At the DFT (LDA) level, Ni2Cu3Al3 (C2/m) shows a V/N of 11.8 A^3/atom.
According to DFT-PBE, NbCoPtSi₃ (Pmc2₁) has an a of 3.519 Å, a lattice constant b of 9.339 Å and a cell length c of 5.333 Å.
At the DFT-PBEsol level, ordered Sn₀.₅Si₀.₅O₂ (P2₁) (under an applied pressure of 2.5 GPa) shows a V/N of 12.0 A^3/atom.
At the SevenNet-l3i5 (machine-learned potential) level, AgCu₅Sn₂ (Amm2) (remark: without LO-TO splitting) shows a highest Γ-point phonon frequency of 197 cm^-1.
At the DFT-PBEsol level, Sn₃TeSe₅ (P31m) shows a heat of formation of -0.30 eV/atom.
According to MACE-MPA-0 (machine-learned potential), SnSi₂C₃ (P3m1) has a heat of formation of 0.18 eV/atom.
At the DFT-PBE level, LuPd₂ (I4/mmm) (remark: without LO-TO splitting) shows a highest Γ-point phonon frequency of 138 cm^-1.
At the DFT-PBEsol level, strontium orthovanadate (Sr₃V₂O₈) (R3̄m) (+2.4% axial strain along [0001] at fixed cross-section) (remark: without LO-TO splitting) shows a highest Γ-point phonon frequency of 866 cm^-1.
According to DFT-PBEsol, NaBaZrBiO₆ (F4̄3m) (+1% equibiaxial strain in (001)) has a V/N of 14.6 A^3/atom.
Experiment gives Mg0.5Zn0.5O (alloy, P63mc) a band gap of 4.5 eV (film). According to PBEsol+U, ordered Mg₀.₅Zn₀.₅O (P3m1) has a computed electronic band gap of 2.28 eV.
At the PET-OMat-S+D3(BJ) (machine-learned potential) level, InB₃N₄ (Imm2) shows a softest optical mode frequency at q = 0 (negative if unstable) of -307.3 cm^-1.
At the DFT-PBEsol level, ordered Al₀.₅In₀.₅N (R3m) (+1% equibiaxial strain in (0001)) shows a strain perpendicular to the (0001) plane of -0.510 %.